Calculated properties

| Formula | Symmetry | Case | observed | Theory | Remark | Result |
|---|---|---|---|---|---|---|
| Al6NAsSb4 | C2 | Te substituting for Sb (site 1 of 4), 12.5% Te | - | HSE06 | - | calculated largest spacing between adjacent energy levels near the Fermi level 0.276 eV; calculated occupied-unoccupied gap 0.000 eV |
| Mg3Zn3S4Se2 | Cm | - | - | PBEsol | - | calculated largest spacing between adjacent energy levels near the Fermi level 2.127 eV; calculated occupied-unoccupied gap 2.127 eV |
| ZrTe | - | ultrathin sheet | - | HSE06 | doubtful | calculated largest spacing between adjacent energy levels near the Fermi level 0.220 eV; calculated occupied-unoccupied gap 0.220 eV |
| CdZn7S6Se2 | P1 | neutral Zn vacancy (site 7 of 7), 32-atom cell | - | MS0 | - | calculated largest spacing between adjacent energy levels near the Fermi level 2.290 eV; calculated occupied-unoccupied gap 0.000 eV |
| SrI4 | P-1 | - | - | HSE06 | - | calculated largest spacing between adjacent energy levels near the Fermi level 2.400 eV; calculated occupied-unoccupied gap 2.400 eV |
| CdZn4SSe4 | I-4m2 | - | - | DD-r²SCANH | - | calculated largest spacing between adjacent energy levels near the Fermi level 2.615 eV; calculated occupied-unoccupied gap 2.615 eV |
| Ba4HfO6 | R-3c | - | - | r2SCAN | - | calculated largest spacing between adjacent energy levels near the Fermi level 3.515 eV; calculated occupied-unoccupied gap 3.515 eV |
| zinc-blende InAs | F-43m | - | band gap = 0.35 eV (298 K) | HSE06 | doubtful | calculated largest spacing between adjacent energy levels near the Fermi level 0.374 eV |
| Sr3GaSb3 | P21/c | gallium-site zinc (Zn_Ga) (site 1 of 2), 1 in 8 | - | PBEsol | - | calculated largest spacing between adjacent energy levels near the Fermi level 0.213 eV; calculated occupied-unoccupied gap 0.000 eV |
| Zn2Sn2PSb3 | C2 | tin-site indium (In_Sn), 1 in 8 | - | HSE06 | - | calculated largest spacing between adjacent energy levels near the Fermi level 0.508 eV; calculated occupied-unoccupied gap 0.000 eV |
| La3Mn2Sb3O14 | R-3m | manganese-site aluminum (Al_Mn) (8-fold site), 1 in 4 | - | PBE0 | doubtful: the moment doesn't fit the electron count, so bands are partly filled on this k-mesh | calculated largest spacing between adjacent energy levels near the Fermi level 2.172 eV; calculated occupied-unoccupied gap 0.000 eV; total magnetic moment per cell 15 μ_B; maximum local spin moment 4.454 μ_B |
| Ag2ZnGeSe4 | I-4 | - | - | r²SCANh | - | calculated largest spacing between adjacent energy levels near the Fermi level 1.276 eV; calculated occupied-unoccupied gap 1.276 eV |
| Hf2CN4 | P-3m1 | hafnium-site zirconium (Zr_Hf), 1 in 8 | - | DD-PBE0 | - | calculated largest spacing between adjacent energy levels near the Fermi level 3.579 eV; calculated occupied-unoccupied gap 3.579 eV |
| ZnMoO4 | C2/m | - | ZnMoO4 (P2/c): band gap = 3.17 eV (powder, diffuse reflectance) | DD-PBE0 | - | calculated largest spacing between adjacent energy levels near the Fermi level 6.133 eV; calculated occupied-unoccupied gap 6.133 eV |
| NaBaHgBi | F-43m | neutral vacant mercury site (Va_Hg), 32-atom cell | - | B1WC | - | calculated largest spacing between adjacent energy levels near the Fermi level 1.281 eV; calculated occupied-unoccupied gap 1.281 eV |
| ZrP2O6F2 | P-3 | neutral vacant fluorine site (Va_F), 33-atom cell | - | rev-vdW-DF2 | doubtful | calculated largest spacing between adjacent energy levels near the Fermi level 1.429 eV |
| Ga5AlSb6 | Pmm2 | - | - | SCAN0 | - | calculated largest spacing between adjacent energy levels near the Fermi level 1.591 eV; calculated occupied-unoccupied gap 1.591 eV |
| HgZn3SeTe3 | Amm2 | neutral vacant zinc site (Va_Zn) (next to 2 Se and 2 Te), 32-atom cell | - | PBEsol | - | calculated largest spacing between adjacent energy levels near the Fermi level 0.590 eV; calculated occupied-unoccupied gap 0.000 eV |
| InGa3Te4 | P63mc | gallium-site germanium (Ge_Ga) (site 3 of 3), 1 in 18 | - | HSE06+D3(BJ) | - | calculated largest spacing between adjacent energy levels near the Fermi level 0.400 eV; calculated occupied-unoccupied gap 0.000 eV |
| SrH4O2Cl2 | C2/c | chlorine-site sulfur (S_Cl), 1 in 8 | - | HSE06+D3(BJ) | - | calculated largest spacing between adjacent energy levels near the Fermi level 3.522 eV; calculated occupied-unoccupied gap 2.158 eV; total magnetic moment per cell 1 μ_B; maximum local spin moment 0.504 μ_B |
| InGa5S6 | P3m1 | indium-site zinc (Zn_In), 1 in 4 | - | DD-RSH-CAM | - | calculated largest spacing between adjacent energy levels near the Fermi level 1.749 eV; maximum local spin moment 0.150 μ_B |
| juangodoyite Na2CuC2O6 | - | sodium-site lithium (Li_Na), 1 in 8 | - | HSE06 | doubtful | calculated largest spacing between adjacent energy levels near the Fermi level 3.727 eV |
| ZnInF5 | C2/c | - | - | HISS | - | calculated largest spacing between adjacent energy levels near the Fermi level 6.791 eV; calculated occupied-unoccupied gap 6.791 eV |
| BaPtAs2O8 | C2/m | - | - | DD-RSH-CAM | - | calculated largest spacing between adjacent energy levels near the Fermi level 5.409 eV; calculated occupied-unoccupied gap 5.409 eV |